Calculated properties

GGA-PBE gives InAlPSb in P-4m2 a calculated band gap of 0.2 eV.
In experiments on LaAlO3 (rhombohedral perovskite, R-3c), the band gap is 5.5 eV (single crystal, 300 K, VUV optical absorption). HSE06@PBE predicts that cubic LaAlO3 in No. 221 has a calculated band gap of 5.1 eV.